Computed values

[DFT (r2SCAN)] tetragonal SrLa3Mg2 (P4/mmm, tetragonal): density of states N(E) averaged over approximately EF ± 0.4 eV = 1.135 states/eV per atom
[DFT (r2SCAN)] MgLa2GeO6 (R-3), Ag substituting for Mg, 1 in 4: substitutional energy = 7.5 eV
[SevenNet-0 (machine-learned potential)] tetragonal CaCu2As2 (P4/nmm, tetragonal): heat of formation = -0.5 eV per atom
[DFT (r2SCAN)] orthorhombic Ni4Al (001) (Imma, orthorhombic), 11.9 Å slab: density of states N(E) averaged over approximately EF ± 0.2 eV = 0.718 states/eV per atom, spin polarisation of the electronic states near the Fermi level = -44.41 %, max. atomic spin moment ms = 0.564 μB
[r2SCAN+rVV10] TaNb15 (Cmmm), neutral O interstitial, 32-atom cell, Nb-rich: formation energy = -4.4 eV
[DFT-PBEsol] FePd2O6, neutral iron vacancy in a sheet, 36-atom supercell: density of states N(E) averaged over approximately EF ± 0.4 eV = 0.471 states/eV per atom, spin polarisation of the electronic states near the Fermi level = -75.17 %, net μ_spin per cell = 10 μB, max. atomic spin moment ms = 1.970 μB
[PBEsol+DMFT] tetragonal Fe5Ga2Si (I4/mmm, tetragonal): largest local d moment surviving at long times in the paramagnet = 2.122 μB, largest instantaneous d-shell magnetic moment = 2.465 μB
[BEEF-vdW] trigonal Y3Zn2Ga (P-3m1, trigonal), neutral zinc vacancy, supercell size: 36 atoms, reference: pure elements (remark: doubtful: it includes the strain energy of another functional's geometry): formation energy = 1.3 eV
[DFT (r2SCAN)] monoclinic BaH2O7Br2 (C2/c, monoclinic), neutral argon interstitial, 24-atom supercell: largest displacement of a host atom = 0.598 angstrom
[DFT-PBEsol] monoclinic CaAuBiSe3 (P21/m, monoclinic): heat of formation = -0.7 eV per atom
[SOGGA] TiPdP, (001) surface slab, thickness ≈ 11 Å, indices referred to the ordered cell, Hf substituted for the outermost Ti: density of states N(E) averaged over approximately EF ± 0.2 eV = 0.697 states/eV per atom
[r2SCAN+D3(BJ)] CaMgVO4F (C2/c), Ag substituting for Ca, 1 in 4: net μ_spin per cell = 1 μB, max. atomic spin moment ms = 0.486 μB
[DFT-PBEsol] GaAl5As5Sb (Pm), Sn substituting for As (site 5 of 5), 1 in 20: substitutional energy = 2.0 eV
[DFT-PBEsol] Ni4Cu3Zn (I4/mmm) (remark: doubtful): density of states N(E) averaged over approximately EF ± 0.2 eV = 1.231 states/eV per atom
[MS2] monoclinic HfSSe (P21/m, monoclinic), two-dimensional (2D) nanosheet, 1-layer: VBM depth below vacuum = 6.0 eV
[DFT-PBEsol] MoPd4 (R-3m): volume = 15 Å³/atom
[DFT (r2SCAN)] orthorhombic MgZn2S2Te (Imm2, orthorhombic), lithium substituting for magnesium, site fraction 1/5: substitutional energy = 0.6 eV
[GFN1-xTB (tight binding)] tetragonal GaAs (P42/mnm, tetragonal): volume = 25 Å³/atom; vs measured: GaAs (F-43m): volume 22.59 Å³/atom (diffraction)
[HSEsol] monoclinic Sc6GeTe5 (C2/m, monoclinic): density of states N(E) averaged over approximately EF ± 0.4 eV = 0.443 states/eV per atom
[optB88-vdW] orthorhombic Mg2CrFeAl2O8 (Imm2, orthorhombic) (remark: not the ground state; doubtful: it includes the strain energy of another functional's geometry): heat of formation = -2.7 eV per atom
[DFT (r2SCAN)] monoclinic Sn4GeC3 (Cm, monoclinic): volume = 19 Å³/atom
[DFT (r2SCAN)] Cu3SbTe4 (Pmn21), Mo substituting for Sb, 1 in 4: length of lattice vector a = 8.521 angstrom, b-axis lattice constant = 7.329 angstrom, c-axis length = 7.042 angstrom, average distance from the dopant site to its 4 nearest neighbors = 2.589 angstrom, ΔV_atom/V_atom = -1.304 %
[hybrid DFT (HSE06)] tetragonal Y5Au2Sb (I4/mcm, tetragonal), indium substituting for gold, site fraction 1/8: density of states N(E) averaged over approximately EF ± 0.4 eV = 0.570 states/eV per atom
[DFT-PBEsol] orthorhombic Ti4In (010) (Immm, orthorhombic), 7.8 Å slab: surface energy per unit area = 1.9 J/m2